Formula  Symmetry  Case  Functional  Remark  Volume [Å³ per atom]  measured
IrBa2O4  I4/mmm  biaxial ε∥ = +1%, (110) plane  HSE06  -  15  -
ordered K3CuI0.5Br1.5  C2  -  r²SCAN  -  38  -
SnIn2Sr3Ge  Imm2  -  r2SCAN+SOC  -  32  -
Bi3YO2S4  Cm  -  PBEsol  -  21  -
ordered GaP0.25As0.25Sb0.5  R3m  under 4.5 GPa pressure  PBEsol  -  23  -
Pd2NiIr3Sc6  Cmmm  -  HSE06  -  17  -
RuMn  P4/mmm  -  PBEsol  -  12  -
MoMnFeAl  P4mm  +2.4% biaxial strain in the (100) plane  LDA  -  12  -
Sb2S2Te  R-3m  biaxial ε∥ = -1.5%, (0001) plane  PBEsol+D3  -  25  -
Bi3Sr4Rb3KAs  I4mm  -  PBEsol  -  44  -
MgNa2H4  I4/mmm  -  HSE06  -  12  -
PdCs2H4  P4_2/mnm  [001] axis strained uniaxially by +2.4%  optB88-vdW  -  24  -
BiHgSrNa  F-43m  -  r²SCAN  -  31  -
LiTi2  I4/mmm  -  rVV10  -  18  -
YScN2  Pmmm  -  r²SCAN  -  13  -
Al3GaN3P  Amm2  under 5 GPa pressure  ωB97X  -  12  -
CaF2  Fm-3m  relaxed from the fluorite structure  PET-OMAD-S (machine-learned potential)  -  13  volume = 13.58 Å³/atom (diffraction)
ordered In0.4Al0.6P0.4Sb0.6  R3m  -  PET-OMat-S (machine-learned potential)  -  29  -
Ni2P  Fm-3m  -  LDA  -  11  Ni2P (P-62m): volume = 11.17 Å³/atom (diffraction)
Pt3PdS8  P-3m1  -  rVV10  -  19  -
Al5AgTa2  P4/mmm  -  EAM (force field)  -  17  -
CaCu2Sn2  C2/m  -1.5% uniaxial strain along [001]  r²SCAN  -  21  -
CrB-type NiB  -  -  PBEsol  -  8  volume = 8.02 Å³/atom (diffraction)
ScRbTe2  R3m  -  LDA  -  32  -
2H delafossite AlAgO2  -  -  PBEsol  -  11  volume = 11.09 Å³/atom (diffraction)
ordered Mg0.4Hg0.6S0.2Te0.8  R3m  -  r²SCAN  -  33  -
Zn2CdBeS4  R3m  biaxial ε∥ = -3%, (0001) plane  r²SCAN  -  19  -
Zn3Hf  Pm-3m  -  revTPSS  -  15  -
ordered Cs1.5Na1.5As  R-3m  -  HSE06  -  41  -
CuPt-type AgPd  -  -  PBEsol  -  15  -
InSe  C2/m  [001] axis strained uniaxially by -1.5%  r2SCAN+D3(BJ)  doubtful: it relaxed to a cell whose proportions differ from the given one's by over 8%  27  -
BClBrI  P21/m  at 1 GPa  PET-OMat-S+D3(BJ) (machine-learned potential)  -  29  -